Computed values

Q: What does vdW-DF2 give for Pd12In3Sn (P4/mmm) (remark: doubtful: it includes the strain energy of another functional's geometry)?
A: The formation enthalpy is -0.22 eV atom⁻¹.

Q: What does HSE give for rhombohedral Si₇Ge₂Sn₅ (R3m, rhombohedral) ((101̄0) biaxial strain, ε = -0.8%)?
A: The calculated energy gap is 0.33 eV.

Q: What does MACE-MPA-0 (machine-learned potential) give for monoclinic Tl₂H₄AsPO₈ (C2, monoclinic) (remark: without LO-TO splitting)?
A: The ω_max(Γ) is 2595 cm-1.

Task: estimate the HSE06+D3 result for orthorhombic iodine(V) fluoride (IF₅) (Cmc2₁, orthorhombic).
Answer: lattice constant a 6.654 Å, lattice parameter b 7.169 Å, lattice parameter c 8.543 Å, ρ_calc 3.617 g/cc, mean nearest-neighbour (NN) spacing 1.863 Å and shortest F–X distance (X in the first shell) 1.817 Å
Experimentally, IF5 (C2/c) has a density of 3.75 g/cm³ (273 K).

Q: What does RPA@r2SCAN give for Ti2Si (I4/mcm)?
A: The formation enthalpy is -0.65 eV atom⁻¹.

Q: What does r²SCAN give for tetragonal V₆IrCo (I4/mmm, tetragonal)?
A: The ρ_calc is 8.863 g/cc, the mean nearest-neighbour (NN) spacing is 2.559 Å, the lattice constant a is 4.191 Å, the lattice parameter c is 11.88 Å and the d_avg (V site to first-shell neighbours) is 2.721 Å.

Q: What does HSE give for monoclinic Sr₃Zn₄Si₂ (C2/m, monoclinic) (at 6 GPa)?
A: The DOS within ~0.2 eV of EF is 0.304 states/eV per atom.

Q: What does rVV10 give for triclinic C₁₀H₂₄Cu₂N₄O₈ (P1̄, triclinic) (at 4 GPa) (remark: not the ground state; doubtful)?
A: The volume is 7.4 A^3/atom.
In the lab, C10H24Cu2N4O8 (P-1) at ambient pressure shows a volume of 8.57 Å³/atom (123 K, diffraction).